## S (space group P3221)
GW (G₀W₀@PBE) results
calculated band-gap energy: 2.87 eV
expt.: S (Fddd): band gap 2.6 eV (300 K)

## SnTe (space group R-3m, No. 166), 2D form, 2L
HSEsol results
remark: doubtful: the step to a band edge, which was taken from another method's bands, may not hold here
calculated band-gap energy: 0.38 eV
expt.: SnTe (ferroelectric distorted rock salt, 1 unit cell thick, Fm-3m): band gap 1.5 eV (few layers, film, 0.63 nm, (001) face, 4.7 K, scanning tunneling spectroscopy)

## SnPb₂Se₃ (space group P-3m1, No. 164), (11-20) slab, film thickness 6.4 Å
LDA results
calculated band-gap energy: 0.00 eV
expt.: SnPb2Se3 (alloy, Fm-3m): band gap 0.1 eV (film, doped, 2 K, infrared Landau-level magneto-spectroscopy)

## W2SeTe3 (space group Pm), sheet, 3 layers
r2SCAN results
calculated band-gap energy: 0.00 eV

## cubic CdCsCl₃ (space group Pm-3m, No. 221)
HSE06@PBE results
calculated band-gap energy: 3.05 eV
expt.: CdCsCl3 (P63/mmc): optical gap 4.75 eV (optical absorption)

## La8SnPb5 (space group I-4)
WC results
calculated band-gap energy: 0.00 eV

## In3Sb (space group Pmm2)
PBE+SOC results
calculated band-gap energy: 0.00 eV

## NaI (space group Fm-3m, No. 225), (110) slab, film thickness 9.0 Å
PBEsol results
calculated band-gap energy: 3.28 eV
expt.: bulk NaI (Fm-3m): band gap 5.86 eV

## BeNi (space group Pm-3m), (110) surface, 9.1 Å film
WC results
calculated band-gap energy: 0.00 eV

## 3C-SiC (space group F-43m)
PBE results
calculated band-gap energy: 1.38 eV
expt.: band gap 2.36 eV (3C, 300 K)

## AlGa₃P₃As (space group Cm, No. 8), (010) slab, film thickness 3.9 Å
HSE06@PBE results
calculated band-gap energy: 2.63 eV

## rock-salt NaBr (space group Fm-3m, No. 225), (001) slab, film thickness 5.9 Å
HSE06@PBE results
calculated band-gap energy: 5.49 eV
expt.: bulk NaBr (NaCl structure, Fm-3m): band gap 7.5 eV